First-principles data

According to DFT-PBE, the (110) surface of beta-cobalt monoaluminide (d_slab = 12.1 Å) has a surface energy per unit area of 2.13 J/m2.
According to DFT-PBEsol, the (010) surface of In2Al3PAs4 in Imm2 (d_slab = 4.1 Å) has a surface energy per unit area of 0.60 J/m2.
According to DFT (LDA), the (11-20) surface of Ti2SiGe in P-6m2 (d_slab = 7.0 Å) has a DOS within ~0.2 eV of EF of 1.109 states/eV per atom.
According to DFT-PBE, Al substituting for Si in Be2SiGeAs4 in I-4 (1 in 5) has a unit-cell edge length a of 5.417 Å, a c lattice constant of 10.86 Å, a mean dopant-site bond length (CN = 4) of 2.455 Å and a relative variation of the volume per atom of 0.394 %.
At the PET-MAD-S 1.6 (machine-learned potential) level, CsRbSBr3I3 in R3m shows a polycrystalline shear modulus in the Voigt-Reuss-Hill approximation of 5.76 GPa, an E_Hill of 14.69 GPa, a second-order elastic constant C11 of 20.47 GPa, a second-order elastic constant C12 of 6.48 GPa, a second-order elastic constant C13 of 5.54 GPa and a second-order elastic constant C33 of 22.42 GPa.
According to rSCAN, sphalerite zinc telluride has a calculated direct band gap of 1.604 eV. In the lab, it shows a band gap of 2.25 eV (zinc blende).
According to LAK, a neutral vacancy on the silicon sublattice (next to 4 Hf, 9 Si and 1 Ta) in Hf3TaSi8 in C222 (24-site supercell) has a DOS within ~0.4 eV of EF of 0.317 states/eV per atom.
According to DFT-PBE, a (110) film of InP (about 8 Å thick, with Y for the outermost In) has an EA of 3.85 eV.
At the DFT-PBEsol level, W2MoSi6 in C222 shows a bulk modulus B of 230 GPa.
According to PET-OMat-S (machine-learned potential), a neutral Ga-on-As antisite (site 1 of 2) in Ga3P2As in Cm (36-atom cell, from the pure elements) has a defect formation energy of 2.06 eV.
According to DFT (LDA), an isolated sheet of 1T-iridium ditelluride (layer count 2) has an E_vac − EF of 5.05 eV. As measured, IrTe2 (P-3m1) has a work function of 5.3 eV (single crystal, (001) face, 298 K, photoemission secondary-electron edge).
At the DFT-r2SCAN level, a cadmium dopant on an indium site in Ag6InSn in P4/mmm (1 out of 4) shows a unit-cell edge length a of 5.976 Å, a c lattice constant of 4.155 Å, a mean dopant-site bond length (CN = 12) of 2.958 Å and a relative variation of the volume per atom of -0.303 %.
According to DFT-r2SCAN, Ge3C in R3m has a DOS within ~0.2 eV of EF of 0.127 states/eV per atom.
At the DFT-PBEsol level, the (11-20) surface of GaAlNAs in P3m1 (d_slab = 7.1 Å) shows an EA of 4.49 eV.
At the optB88-vdW level, AuGaAl in P4mm shows a DOS within ~0.2 eV of EF of 0.278 states/eV per atom and an average electron speed at the Fermi level of 9.072 10⁵ m/s.
At the revTPSS level, a hafnium dopant on a scandium site (site 3 of 4) in YSc4InN6 in Cm (1 out of 8) (remark: doubtful: it includes the strain energy of another functional's geometry) shows an energy of substitution of -0.18 eV.
At the bond-order (force field) level, Cd5SeTe4 in R3m shows a lowest Γ-point phonon frequency excluding acoustic modes (imaginary reported as negative) of 27.72 cm-1.
At the DFT-PBEsol level, Si3GeN4O2 in P1 shows a calculated bandgap of 4.19 eV.
According to DFT-PBEsol, the (10-10) surface of wurtzite HgTe in P63mc (12.0 Å film) has an average nearest-neighbor distance of 2.773 Å, a slab thickness between the outermost nuclei of 9.798 Å and a closest atom–atom distance of 2.711 Å.
According to DFT-PBE, a bismuth dopant on a nickel site in dinickel orthosilicate spinel (1 out of 8) has an energy of substitution of 1.50 eV.
According to DFT-PBEsol, InAlN2 in Cm has a calculated bandgap of 1.19 eV. When Al0.5In0.5N (alloy, wurtzite, P63mc) is measured, the optical gap is 2.56 eV (film, sputtered on sapphire, degenerate n-type 10^20-10^21 cm-3, Burstein-Moss shifted).
According to DFT-PBE, the (111) surface of L12 AuPd3 in Pm-3m (11.3 Å film) has a calculated bandgap of 0.00 eV.
At the DFT-HSE06 level, a sheet of BiSbSeTe2 in P2/m (1 layer) shows an EA of 4.34 eV.
According to DFT-PBEsol, the (100) surface of Cu6Zn in C2/m (d_slab = 10.3 Å) (remark: doubtful) has a DOS within ~0.2 eV of EF of 0.258 states/eV per atom.
At the DFT-PBE level, a phosphorus dopant on an oxygen site (next to 2 Ta) in Ba2ScTaO6 in Amm2 (1 out of 18) shows a total magnetization of the cell of 1.001 Bohr magnetons and a largest single-site spin moment (m_max) of 0.321 Bohr magnetons.
At the DFT-PBE level, a neutral Y-on-Zn antisite in YZnAsO in P4/nmm (32-atom cell, from the pure elements) shows a defect formation energy of -0.12 eV.
According to DFT-PBE, a sheet of SbGaSe2S has an effective mass of electrons of 0.35 mₑ.
According to LAK, PbCdSeTe in R3m has an effective mass of electrons of 0.19 mₑ.
According to DFT-PBEsol, an isolated sheet of W2ReS5Se (remark: doubtful) has an E_vac − EF of 4.07 eV.
At the DFT-r2SCAN level, Cs2TiPCl in P-6m2 shows a total magnetic moment per atom of 0.38 μB per atom.
At the DFT-r2SCAN level, a lead dopant on a gallium site in a sheet of GaSe (gallium monoselenide) (biaxial ε∥ = +2%, doping level 1 in 18) shows a calculated widest gap in the density of states around EF of 1.166 eV and a calculated occupied-unoccupied gap of 0.210 eV.
At the r²SCAN+rVV10 level, NbMoS3Se in P3m1 shows a DOS within ~0.4 eV of EF of 0.361 states/eV per atom.